HfSn3Zr4N2 (Fmmm) / hybrid DFT (HSE06) (remark: without LO-TO splitting) / maximum zone-center phonon frequency (no LO-TO splitting): 571 1/cm
BaNiIn (#194) / DFT (PBEsol) (remark: without LO-TO splitting) / maximum zone-center phonon frequency (no LO-TO splitting): 177 1/cm
BaAg2InSn (#119) / DFT (PBEsol) (remark: without LO-TO splitting) / maximum zone-center phonon frequency (no LO-TO splitting): 141 1/cm
BaFeCoP2 (#119) / DFT (r2SCAN) (remark: without LO-TO splitting) / maximum zone-center phonon frequency (no LO-TO splitting): 412 1/cm
Li2LuYSe4 (#10), same cell size and shape as Li2LaYSe4 / DFT (PBEsol) (remark: without LO-TO splitting) / maximum zone-center phonon frequency (no LO-TO splitting): 243 1/cm
ScAu5 (#216) / DFT (PBEsol) (remark: without LO-TO splitting) / maximum zone-center phonon frequency (no LO-TO splitting): 254 1/cm
SC16 GaAs (Pa-3) / DFT (r2SCAN) (remark: without LO-TO splitting) / maximum zone-center phonon frequency (no LO-TO splitting): 254 1/cm [observed: GaAs (F-43m): highest zone-centre phonon = 269 cm⁻¹ (far-infrared ellipsometry)]
Mo2Ru3Ni (P3m1) / PET-OMat-S (machine-learned potential) (remark: without LO-TO splitting) / maximum zone-center phonon frequency (no LO-TO splitting): 245 1/cm